{"compound": "AlO₆Pb₂Ta", "space_group": "P4/mmm", "system": "ordering with P4/mmm symmetry, 33% of pairs unlike", "method": "DD-r2SCANH", "calculated band gap [eV]": 2.90}
{"compound": "Si₈VW₃", "space_group": "Cmmm", "method": "DFT (r2SCAN)", "volume [Å³/atom]": 13.2}
{"compound": "orthorhombic tungstia", "space_group": "Pbcn", "system": "under 8 GPa pressure", "method": "r2SCANh", "calculated smallest direct gap [eV]": 2.801, "lab value": "WO3 (P21/c) at ambient pressure: smallest direct gap = 3.5 eV (direct optical gap, photoelectrochemical)"}
{"compound": "F₆Rb₂Ru", "space_group": "P3̄m1", "method": "DFT (LDA)", "density of states within about 0.2 eV of the Fermi level [states/eV per atom]": 0.856, "spin polarisation near the Fermi level [%]": -100, "largest spin moment on one atom [μB]": 1.500}
{"compound": "zinc-blende ZnSe", "space_group": "F-43m", "system": "started as zinc blende", "method": "PET-MAD-S 1.6 (machine-learned potential)", "formation energy [eV/atom]": -0.87, "lab value": "formation enthalpy = -0.85 eV/atom (298 K, thermochemical tables)"}
{"compound": "PbS₆Zn₅", "space_group": "P3m1", "method": "DFT (r2SCAN)", "lattice constant a [Å]": 3.849, "lattice constant c [Å]": 20.11, "density [g/cm³]": 4.676, "mean distance to the nearest neighbour [Å]": 2.371}
{"compound": "Pt₂SnU", "space_group": "P6₃/mmc", "system": "under biaxial strain of +0.8% in the (0001) plane", "method": "hybrid DFT (HSE06)", "remark": "doubtful", "energy relative to the unstrained cell [meV/atom]": 0.752, "mean in-plane stress, positive in tension [GPa]": 1.034}
{"compound": "Cd₃S₄Sn", "space_group": "Pm", "method": "DFT (PBEsol)", "lowest optical phonon at the zone centre (negative if imaginary) [cm⁻¹]": 27.35, "mean electronic relative permittivity": 7.454, "onset of strong absorption (10 per μm) [eV]": 1.961, "reflectance at 589 nm [%]": 30.48, "refractive index at 589 nm": 3.302, "extinction coefficient at 589 nm": 0.703}